Calculated properties

At the rev-vdW-DF2 level, TaMoSe4 (P-6m2) shows a lattice constant a of 3.377 Å and a lattice constant c of 12.93 Å.
According to rVV10, silicon substituting for antimony (site 1 of 2) in GeSb2S4 (R3m, rhombohedral) (1 in 8) has a lattice constant a of 3.882 Å, a lattice constant c of 38.55 Å, a mean distance from the doped site to its 6 nearest neighbours of 2.720 Å and a change in volume per atom of -1.326 %.
At the PBE level, B2 AuZn (Pm-3m) shows a lattice constant a of 3.187 Å, a density of 13.46 g/cm³, a mean distance to the nearest neighbour of 2.760 Å and a shortest distance between two atoms of 2.760 Å. In experiments on it, a = 3.152 Å (CsCl type (B2)).
At the r2SCAN level, tantalum substituting for niobium in NbP (I41md, tetragonal) (1 in 18) shows a lattice constant a of 3.340 Å, a lattice constant c of 11.44 Å, a mean distance from the doped site to its 6 nearest neighbours of 2.539 Å and a change in volume per atom of -0.077 %.
At the PBE level, Al substituting for Zn (site 1 of 2) in Mg3CdZn2O6 (P3m1) (1 in 6) shows a lattice constant a of 3.341 Å, a lattice constant c of 16.03 Å, a mean distance from the doped site to its 4 nearest neighbours of 1.822 Å and a change in volume per atom of -0.508 %.
According to PBE+D3(BJ), phosphorus substituting for tellurium (next to 3 Sb) in BiSbTe3 (C2/m, monoclinic) (1 in 18) has a lattice constant a of 7.418 Å, a lattice constant b of 4.279 Å, a lattice constant c of 20.11 Å, a mean distance from the doped site to its 3 nearest neighbours of 2.658 Å and a change in volume per atom of -2.346 %.
According to PBE, AuCoSi2 (Pmn21, orthorhombic) has a lattice constant a of 3.512 Å, a lattice constant b of 5.485 Å, a lattice constant c of 5.942 Å, a density of 9.055 g/cm³, a mean distance to the nearest neighbour of 2.354 Å and a shortest distance between two atoms of 2.321 Å.
At the PBE+D3(BJ) level, antimony substituting for sulfur (site 3 of 3) in MoTiS3Se (P3m1, trigonal) (1 in 12) shows a lattice constant a of 3.232 Å, a lattice constant c of 12.42 Å, a mean distance from the doped site to its 3 nearest neighbours of 2.925 Å and a change in volume per atom of 2.534 %.
According to PBEsol, LiHg2Bi (Fm-3m) has a lattice constant a of 7.238 Å.
According to PBE+D3(BJ), antimony substituting for tellurium in Sn2S2SeTe (P3m1, trigonal) (1 in 4) has a lattice constant a of 3.778 Å, a lattice constant c of 12.51 Å, a mean distance from the doped site to its 3 nearest neighbours of 2.862 Å and a change in volume per atom of 2.114 %.
At the PBEsol level, Cu2AsBr (P3m1, trigonal) shows a lattice constant a of 3.544 Å, a lattice constant c of 7.231 Å, a density of 5.950 g/cm³, a mean distance to the nearest neighbour of 2.321 Å and a shortest distance between two atoms of 2.244 Å.
According to PBEsol, boron substituting for silicon in TaSiC2 (P3m1, trigonal) (11.1% B) has a lattice constant a of 3.187 Å, a lattice constant c of 5.448 Å, a mean distance from the doped site to its 4 nearest neighbours of 1.767 Å and a change in volume per atom of -1.734 %.
According to PBE, ordered Si0.5Ge0.5 (Pmm2, orthorhombic) has a lattice constant a of 3.975 Å, a lattice constant b of 7.940 Å and a lattice constant c of 5.599 Å.
According to PBEsol, Si2N2O (Cmc21) has a lattice constant a of 8.921 Å, a lattice constant b of 5.518 Å, a lattice constant c of 4.865 Å, a density of 2.779 g/cm³, a mean distance to the nearest neighbour of 1.669 Å and a shortest distance between two atoms of 1.631 Å. As measured, Si2N2O (Cmc21) has a = 8.871, b = 5.491, c = 4.85 Å (diffraction, on the paper's own axes) and a density of 2.84 g/cm³ (sinoite).
According to PBE, germanium substituting for arsenic (site 2 of 2) in ordered AlP0.2As0.8 (Cm, monoclinic) (1 in 12) has a lattice constant a of 6.959 Å, a lattice constant b of 20.17 Å, a lattice constant c of 4.016 Å, a mean distance from the doped site to its 4 nearest neighbours of 2.467 Å and a change in volume per atom of 0.339 %.
According to r2SCAN, Cd5S4Se (Cm) has a lattice constant a of 7.260 Å, a lattice constant b of 4.191 Å and a lattice constant c of 17.29 Å.
According to PBEsol, tin substituting for antimony (next to 1 Al and 3 Ga) in AlGaPSb (R3m, rhombohedral) (1 in 8) has a lattice constant a of 4.076 Å, a lattice constant c of 40.66 Å, a mean distance from the doped site to its 4 nearest neighbours of 2.575 Å and a change in volume per atom of -0.246 %.
At the PBE+D3(BJ) level, SnPtS4 (C2/m) shows a lattice constant a of 12.91 Å, a lattice constant b of 3.607 Å, a lattice constant c of 12.45 Å, a density of 5.869 g/cm³, a mean distance to the nearest neighbour of 2.446 Å and a β of the conventional cell of 120.4 °.
At the PBE level, GaAlNAs (Pmm2) shows a lattice constant a of 3.546 Å, a lattice constant b of 3.669 Å and a lattice constant c of 5.088 Å.
At the r2SCAN level, ordered InP0.8As0.2 (Cm, monoclinic) shows a lattice constant a of 13.94 Å, a lattice constant b of 4.205 Å and a lattice constant c of 10.30 Å.
At the PBE level, Ge substituting for Si in NiSi2 (Fm-3m) (1 in 16) shows a lattice constant a of 5.464 Å, a mean distance from the doped site to its 4 nearest neighbours of 2.410 Å and a change in volume per atom of 1.123 %.
At the PBEsol level, Hf2CSn MAX phase (P63/mmc, hexagonal) shows a lattice constant a of 3.306 Å and a lattice constant c of 14.31 Å. Experimentally, it has a = 3.32, c = 14.39 Å (211 MAX phase).
At the PBEsol level, NiCoZrSi2 (I-4m2, tetragonal) shows a lattice constant a of 3.707 Å, a lattice constant c of 9.674 Å, a density of 6.619 g/cm³, a mean distance to the nearest neighbour of 2.365 Å and a shortest distance between two atoms of 2.239 Å.
According to PBE, pyrochlore Y2Hf2O7 (Fd-3m) has a lattice constant a of 10.50 Å, a density of 7.418 g/cm³, a mean distance to the nearest neighbour of 2.128 Å and a mean distance from Hf to its 6 nearest neighbours of 2.073 Å.